DFT results

Calculations on LaPdTl (P31m) with rev-vdW-DF2 yield a DOS within ~0.4 eV of EF of 0.641 states/eV per atom.

Calculations on FeNi₁₄Si (P4/mmm) with r²SCAN yield a DOS within ~0.4 eV of EF of 0.976 states/eV per atom, an electron spin polarization in an energy window around EF of -64.61 % and a largest local magnetic moment (spin contribution) of 3.145 μ_B.

With BEEF-vdW, we obtain for L10 NiPt (P4/mmm) a DOS within ~0.4 eV of EF of 1.444 states/eV per atom, an electron spin polarization in an energy window around EF of -39.30 % and a largest local magnetic moment (spin contribution) of 0.717 μ_B. Measurements on Ni0.5Pt0.5 (alloy, Fm-3m) find an ordered moment of 0.28 μB (for Ni, magnetic diffuse neutron scattering).

With r²SCAN, we obtain for VCrMnGe (F4̄3m) (remark: doubtful) a DOS within ~0.4 eV of EF of 0.505 states/eV per atom, an electron spin polarization in an energy window around EF of -86.31 % and a largest local magnetic moment (spin contribution) of 1.797 μ_B.

Calculations on Ta₂VRu₅ (Pbam) with BEEF-vdW yield a DOS within ~0.4 eV of EF of 0.571 states/eV per atom.

With MS1, we obtain for TaNb₃S₈ (Immm) a DOS within ~0.4 eV of EF of 0.515 states/eV per atom.

Calculations on a substitutional aluminum impurity at the nickel site (Al_Ni) in CoNiCu₂ (P6̄m2) (1/9 substitution) with PBEsol yield a DOS within ~0.4 eV of EF of 0.961 states/eV per atom, an electron spin polarization in an energy window around EF of -41.79 %, a total spin magnetic moment of the cell of 14.53 μ_B and a largest local magnetic moment (spin contribution) of 1.585 μ_B.

With TASK, we obtain for a substitutional rhenium impurity at the molybdenum site (Re_Mo) (14-fold site) in Ta₂Mo₃ (I4/mmm) (1/15 substitution) a DOS within ~0.4 eV of EF of 0.461 states/eV per atom.

Calculations on a neutral native nitrogen interstitial (Nᵢ) in Sc₂ZrGaN (P4/mmm) (40-atom supercell) with OFR2 yield a DOS within ~0.4 eV of EF of 0.492 states/eV per atom.

Calculations on a substitutional zinc impurity at the aluminum site (Zn_Al) in ScFe₂Al₄ (I4/mmm) (1/16 substitution) with r2SCAN+rVV10 yield a DOS within ~0.4 eV of EF of 0.527 states/eV per atom, an electron spin polarization in an energy window around EF of -14.16 %, a total spin magnetic moment of the cell of 16.92 μ_B and a largest local magnetic moment (spin contribution) of 2.385 μ_B.

Calculations on a neutral vacant hafnium site (Va_Hf) in HfNb₂AlC₂ (P6₃/mmc) (48-atom supercell) with PBEsol yield a DOS within ~0.4 eV of EF of 0.299 states/eV per atom.

With LDA, we obtain for a substitutional silicon impurity at the gallium site (Si_Ga) in Sc₂ZrGa₂ (P4/mbm) (1/12 substitution) a DOS within ~0.4 eV of EF of 1.136 states/eV per atom.

Calculations on a neutral silver-on-iridium antisite (Ag_Ir) in MgIrAgIn (F4̄3m) (32-atom supercell) with r²SCAN yield a DOS within ~0.4 eV of EF of 0.360 states/eV per atom.

Calculations on a substitutional lead impurity at the gallium site (Pb_Ga) in SrIn₆Ga₂ (P4/mmm) (1/8 substitution) with r²SCAN (remark: doubtful) yield a DOS within ~0.4 eV of EF of 0.390 states/eV per atom.

With BEEF-vdW, we obtain for Cd substituting for Fe in fcc Fe (Fm-3m) (1 in 27) a DOS within ~0.4 eV of EF of 1.145 states/eV per atom, an electron spin polarization in an energy window around EF of -67.17 %, a total spin magnetic moment of the cell of 67.51 μ_B and a largest local magnetic moment (spin contribution) of 2.639 μ_B.

Calculations on Li substituting for Mg (4-fold site) in Mg5ZnGa2 (P63/mmc) (1 in 30) with PBEsol yield a DOS within ~0.4 eV of EF of 0.281 states/eV per atom.

Calculations on Na substituting for Ti (site 3 of 3) in Ti5Al2C3 (R-3m) (1 in 20) with HSE06 yield a DOS within ~0.4 eV of EF of 0.298 states/eV per atom.

Calculations on Hf₂ZrNbS₈ (Pm) with HISS+SOC yield a DOS within ~0.4 eV of EF of 0.214 states/eV per atom.

With PBEsol, we obtain for ZrTiPd (P4/nmm) a DOS within ~0.4 eV of EF of 0.839 states/eV per atom.

Calculations on a substitutional cadmium impurity at the bismuth site (Cd_Bi) in Zr₆BiSb (Pm3̄) (1/4 substitution) with PBEsol yield a DOS within ~0.4 eV of EF of 1.290 states/eV per atom.

With HSE06, we obtain for a neutral Ga-on-Sn antisite in Ti6GaSn2 (P31m) (27-atom cell) a DOS within ~0.4 eV of EF of 0.630 states/eV per atom.

With TASK, we obtain for a substitutional antimony impurity at the silicon site (Sb_Si) in Co₂ZnSi (Fm3̄m) (1/8 substitution) a DOS within ~0.4 eV of EF of 0.466 states/eV per atom, an electron spin polarization in an energy window around EF of 28.60 %, a total spin magnetic moment of the cell of 5.779 μ_B and a largest local magnetic moment (spin contribution) of 0.456 μ_B.

Calculations on a neutral vacant molybdenum site (Va_Mo) in TiMo₂TaS₈ (P6̄m2) (36-atom supercell) with HSE06 yield a DOS within ~0.4 eV of EF of 0.197 states/eV per atom.

Calculations on Ti₅Te (Cmmm) with HSE06 yield a DOS within ~0.4 eV of EF of 0.776 states/eV per atom.